We ran r2SCAN meta-GGA on Pb2Te3 in C2/c (remark: doubtful: it includes the strain energy of another functional's geometry) and found that its formation energy is -0.31 eV/atom.
When In4BP2As3 in R3m is calculated with PET-OMAD-S (machine-learned potential), the bulk modulus is 64 GPa.
When PtRuTiZn in #216 is calculated with DFT (PBEsol), the formation energy is -0.66 eV/atom.
We ran PET-OMat-S (machine-learned potential) on TiMoCo3Pt3 in P-4m2 (-0.75% biaxial strain in the (001) plane) and found that its energy relative to the unstrained cell is 1.436 meV/atom and its mean in-plane stress, positive in tension is -2.254 GPa.
We ran AM05 on CrCs2F6Li in #164 and found that its net magnetic moment is 0.30 μB/atom.
When AuBaCu2 in #166 is calculated with HSE06 hybrid DFT, the formation energy is -0.25 eV/atom.
We ran mBEEF on L12 LaPd3 and found that its density of states within about 0.4 eV of the Fermi level is 0.281 states/eV per atom.
We ran r2SCAN+rVV10 on S4WZr in #10 and found that its density of states within about 0.2 eV of the Fermi level is 0.543 states/eV per atom.
When GeN4SiZn2 in #121 is calculated with PET-OMat-S (machine-learned potential), the shear modulus (Hill average) is 104.9 GPa, the Young's modulus (Hill average) is 263.2 GPa, the elastic constant C11 is 264.9 GPa, the elastic constant C12 is 142.9 GPa, the elastic constant C13 is 128.7 GPa and the elastic constant C33 is 278.0 GPa.
When Ni3Pd in #12 (spin-polarized, FM) is calculated with PBEsol+SOC, the net magnetic moment is 0.56 μB/atom. In the lab, Ni0.75Pd0.25 (alloy, Fm-3m) shows a saturation moment per atom of 0.59 μB.
When Fe5BPb2 in I4/mcm is calculated with r2SCAN meta-GGA, the density of states within about 0.4 eV of the Fermi level is 0.622 states/eV per atom, the spin polarisation near the Fermi level is -50.42 % and the largest spin moment on one atom is 2.746 μB.
We ran r2SCAN meta-GGA on MoFeGaC in P-3m1 and found that its net magnetic moment is 0.35 μB/atom.
We ran DFT (PBEsol) on Cu5NiPt4 in #123 and found that its net magnetic moment is 0.04 μB/atom.
We ran G0W0+BSE on HfKO6TiY in #216 (at a pressure of 8 GPa) and found that its refractive index at 589 nm with excitons is 2.234.
When Ga3In3PSb5 in #25 ((001)-plane biaxial strain: -3.6%, cell clamped out of plane) is calculated with N12-SX, the calculated band gap is 0.00 eV.
When AuLaSe2 in #7 is calculated with DFT (PBEsol), the formation energy is -1.15 eV/atom.